First-principles data

LiC (Immm), (010) surface, 16.9 Å film | PBE+D3(BJ) | ionization potential: 6.21 eV
monoclinic GeSiO$_4$ (No. 4), (001)-oriented surface, 14.0 Å film | PBEsol | ionization potential: 8.06 eV
thortveitite-type Cd$_2$As$_2$O$_7$ (No. 12), (110)-oriented surface, 16.7 Å film | PBE+D3 | ionization potential: 7.16 eV
tetragonal LaSi$_2$TaO$_8$ (No. 119), (100)-oriented surface, 6.9 Å film | PBEsol | ionization potential: 7.24 eV
rhombohedral GeBiInTe$_4$ (No. 160), nanosheet, 2 layers | rVV10 (remark: doubtful) | ionization potential: 4.90 eV
trigonal Pb$_3$C$_2$Ge (No. 156), (11$\bar{2}$0)-oriented surface, 4.0 Å film | LDA | ionization potential: 4.90 eV
orthorhombic WMoSSe$_3$ (No. 31), nanosheet, 4 layers | r2SCAN+D3(BJ) (remark: doubtful) | ionization potential: 4.38 eV
trigonal InGaP$_2$ (No. 156), (11$\bar{2}$0)-oriented surface, 4.0 Å film | HSE06@PBE | ionization potential: 6.10 eV
LiAgSe (P21), (100) surface, 8.2 Å film | vdW-DF-cx | ionization potential: 5.15 eV
trigonal In$_2$AsSb (No. 156), (11$\bar{2}$0)-oriented surface, 4.5 Å film | HSE06 | ionization potential: 5.54 eV
Pb5S4Se (I4/mmm), (100) surface, 4.2 Å film | HSE06 | ionization potential: 5.19 eV
Cu2S, (001) film, about 8 Å thick, with Ag for the outermost Cu | HSE06 | ionization potential: 4.24 eV
columbite TiO$_2$, (001)-oriented surface, 9.8 Å film | PBEsol | ionization potential: 7.02 eV [lab value: TiO2 (P42/mnm): ionisation energy = 7.36 eV (single crystal, (001) face, photoelectron spectroscopy)]
In2PSb (P3m1), (11-20) surface, 4.4 Å film | revPBE+D3(BJ) | ionization potential: 5.02 eV
ZrNBr, P dopant on a N site (PN) in a sheet, 1 in 8 | PBE (remark: doubtful) | ionization potential: 5.97 eV
ThCr2Si2-type BaRu$_2$As$_2$ (No. 139), (101)-oriented surface, 4.0 Å film | r2SCAN | ionization potential: 4.33 eV